With CAM-B3LYP, we obtain for Co incorporated on the Hf sublattice (Co$_\text{Hf}$) in hafnium trisulfide (space group #11) (1 out of 8) (remark: doubtful) a calculated widest gap near the Fermi level of 2.656 eV. Experimentally, undoped HfS3 (ZrSe3 type, P21/m) has an optical gap of 2.8 eV (optical absorption). With DFT-HSE06, we obtain for Cl substituting for Se in Ag2CdSnSe4 (space group I-42m) (1 in 20) a calculated widest gap near the Fermi level of 0.708 eV and a calculated gap between filled and empty levels of 0.000 eV. With M05-2X, we obtain for RbCuC2 (space group P42/mmc) a calculated widest gap near the Fermi level of 5.810 eV and a calculated gap between filled and empty levels of 5.810 eV. With r2SCAN+D3(BJ)-ATM, we obtain for vanadium incorporated on the Mg sublattice in karrooite (magnesium dititanate) (1 out of 6) a calculated widest gap near the Fermi level of 2.286 eV and a calculated gap between filled and empty levels of 0.000 eV. In the lab, undoped MgTi2O5 (Cmcm) shows a band gap of 3.6 eV (298 K). Calculations on Mg$_{3}$Se$_{2}$Te (space group #9) with DFT-HSE06 yield a calculated widest gap near the Fermi level of 3.200 eV and a calculated gap between filled and empty levels of 3.200 eV. With MGGAC, we obtain for fergusonite gadolinium niobate a calculated widest gap near the Fermi level of 4.105 eV and a calculated gap between filled and empty levels of 4.105 eV. In the lab, GdNbO4 (C2/c) shows an optical gap of 4.93 eV (from a fit that allows for excitons, at an unstated temperature, by diffuse reflectance, on a powder). Calculations on Ca incorporated on the Mg sublattice (Ca$_\text{Mg}$) (site 1 of 3) in Mg$_{5}$Zn$_{2}$O$_{7}$ (space group #71) (dopant: Ca, 10%) with DFT-HSE06 yield a calculated widest gap near the Fermi level of 4.719 eV and a calculated gap between filled and empty levels of 4.719 eV. With DFT-HSE06, we obtain for Pd incorporated on the Si sublattice (Pd$_\text{Si}$) in pyrochlore indium disilicate (1 out of 8) a calculated widest gap near the Fermi level of 3.768 eV and a calculated gap between filled and empty levels of 3.768 eV. Calculations on FeSi-type ruthenium monosilicide (space group #198) with EV93 yield a calculated widest gap near the Fermi level of 0.262 eV and a calculated gap between filled and empty levels of 0.262 eV. Measurements on RuSi (P213) find a band gap of 0.31 eV (activated resistivity). With DFT-HSE06, we obtain for In substituting for Ge in Li2ZnGeS4 (space group Pc) (1 in 4) a calculated widest gap near the Fermi level of 3.660 eV and a calculated gap between filled and empty levels of 0.000 eV. Measurements on undoped Li2ZnGeS4 (β, monoclinic, Pc) find a band gap of 3.49 eV. With sX-LDA, we obtain for a neutral Sn-on-Te antisite (7-fold site) in Cs2BaSn2Te4 (space group C2/m) (27-atom cell) a calculated widest gap near the Fermi level of 0.531 eV, a calculated gap between filled and empty levels of 0.531 eV, a net spin moment of the cell of 2 μB and a largest spin moment on one atom of 0.703 μB. With DFT-HSE06, we obtain for a neutral As vacancy (site 2 of 4) in In5Ga2As7 (space group I-4m2) (28-atom cell) a calculated widest gap near the Fermi level of 0.293 eV and a calculated gap between filled and empty levels of 0.000 eV. Calculations on Ga$_{2}$AlAs$_{3}$ (space group #146) with DFT-PBEsol yield a calculated widest gap near the Fermi level of 0.654 eV and a calculated gap between filled and empty levels of 0.654 eV. Calculations on P substituting for Se in BeZn3Se4 (space group P-43m) (1 in 16) with DFT-r2SCAN yield a calculated widest gap near the Fermi level of 2.420 eV and a calculated gap between filled and empty levels of 0.000 eV. Calculations on YGe$_{2}$TaO$_{8}$ (space group #119) with HSE06@PBE yield a calculated widest gap near the Fermi level of 5.641 eV and a calculated gap between filled and empty levels of 5.641 eV. Calculations on a neutral O interstitial defect (O$_\text{i}$) in Cs$_{2}$LiRhCl$_{6}$ (space group #164) (30-atom supercell) with DFT-HSE06 yield a calculated widest gap near the Fermi level of 3.372 eV and a calculated gap between filled and empty levels of 3.372 eV. With PBEsol+D3(BJ), we obtain for diamond (carbon) a calculated widest gap near the Fermi level of 4.111 eV and a calculated gap between filled and empty levels of 4.111 eV. In the lab, it shows a band gap of 5.4 eV (diamond, 300 K). Calculations on a neutral As vacancy (V$_\text{As}$) (site 2 of 2) in Ga$_{2}$Al$_{2}$As$_{3}$Sb (space group #35) (32-atom supercell) with DFT-r2SCAN yield a calculated widest gap near the Fermi level of 0.503 eV and a calculated gap between filled and empty levels of 0.000 eV. Calculations on Tl2GeSe3 (space group P-1) with DD-RSH-CAM yield a calculated widest gap near the Fermi level of 1.843 eV and a calculated gap between filled and empty levels of 1.843 eV. Experiment gives it a band gap of 1.7 eV (triclinic). With SCAN0, we obtain for Mg$_{2}$Ga$_{3}$AlO$_{8}$ (space group #160) a calculated widest gap near the Fermi level of 6.153 eV and a calculated gap between filled and empty levels of 6.153 eV. With DFT-HSE06, we obtain for V substituting for Ag in chalcopyrite AgInS2 (space group I-42d) (10% V) (remark: doubtful: the moment doesn't fit the electron count, so bands are partly filled on this k-mesh) a calculated widest gap near the Fermi level of 0.537 eV, a calculated gap between filled and empty levels of 0.000 eV, a net spin moment of the cell of 3.75 μB and a largest spin moment on one atom of 2.829 μB. In the lab, undoped AgInS2 (chalcopyrite, I-42d) shows a band gap of 1.9 eV (direct, at unspecified low temperature, electroreflectance). With DSH, we obtain for S incorporated on the O sublattice (S$_\text{O}$) (next to 4 Ba and 2 Sr) in ordered Ba$_{0.75}$Sr$_{0.25}$O (space group #65) (dopant: S, 25%) a calculated widest gap near the Fermi level of 4.526 eV and a calculated gap between filled and empty levels of 4.526 eV. With DFT-HSE06, we obtain for a neutral Al vacancy (V$_\text{Al}$) (site 3 of 3) in Ga$_{3}$Al$_{3}$P$_{4}$As$_{2}$ (space group #6) (24-atom supercell) (remark: doubtful: the moment doesn't fit the electron count, so bands are partly filled on this k-mesh) a calculated widest gap near the Fermi level of 1.205 eV, a calculated gap between filled and empty levels of 0.000 eV, a net spin moment of the cell of 1.5 μB and a largest spin moment on one atom of 0.424 μB. With PBE0, we obtain for Ni incorporated on the Mg sublattice (Ni$_\text{Mg}$) in wolframite-type magnesium tungstate (space group #13) (1 out of 8) a calculated widest gap near the Fermi level of 5.444 eV, a calculated gap between filled and empty levels of 5.444 eV, a net spin moment of the cell of 2 μB and a largest spin moment on one atom of 1.762 μB. Experiment gives undoped MgWO4 (wolframite, P2/c) a band gap of 4.06 eV (direct, optical absorption).